ScAlO3 (P6_3cm) | r²SCAN | net magnetic moment 0.00 μB/atom
HgIn2S4 (P21/m), (001) surface | r²SCAN+rVV10 | surface energy 0.14 J/m2
ZnTe, doped with 10^17 cm⁻³ P, grown at 900 °C with anion share 0.4 | Our DFT code (r²SCAN) | log10 of the holes per cm³ 18.13 | acceptor level 0.0447 eV | supersaturation -1.18 eV
In4Si3O8 (C2) | r²SCAN | volume 17.0 Å³/atom
TiNF (R-3m), (0001)-oriented surface | r²SCAN+rVV10 | semilocal ionisation energy 7.41 eV | semilocal electron affinity 5.59 eV
Zn-doped (10^18.5 cm⁻³) AlSb alloyed with 33% GaSb and grown at 520 °C with an anion share of 0.6 | VASP (PBEsol) | log10 of the holes per cm³ 18.50 | acceptor level 0.0238 eV | log10 of the compensating charge per cm³ 12.9 | supersaturation -0.592 eV
1T-TaS2 | rev-vdW-DF2 | formation energy -1.11 eV/atom; vs experimental value: TaS2 (P63/mmc): formation enthalpy -354 kJ/mol (powder, Kubaschewski's thermochemical tables)
Be-doped (10^19.15 cm⁻³) GaP alloyed with 37% GaAs and grown at 850 °C with an anion share of 0.4 | Our DFT code (r²SCAN) | log10 of the holes per cm³ 19.15 | acceptor level 0.0322 eV | supersaturation -0.506 eV
Si–S–Si(O) dimer terminated by H (left) and OCH3 (right) at +1% strain | Quantum ESPRESSO (PBE, equivalent core) | O 1s shift 0.19 eV | Si 2p shift of the left atom 0.69 eV | Si 2p shift of the right atom 1.84 eV
Ta2N3 (P-4m2) | LDA | net magnetic moment 0.00 μB/atom
Al4SiO4 (Cmc2_1), oxygen-site nitrogen | r²SCAN, against HSE06's band edges | defect's donor level, below the conduction-band bottom 3.80 eV | dopant's acceptor level above the valence-band top 1.57 eV | defect's deepest level, from the nearer band edge 1.57 eV
La3SnC (Pm-3m) | r²SCAN | volume 28.5 Å³/atom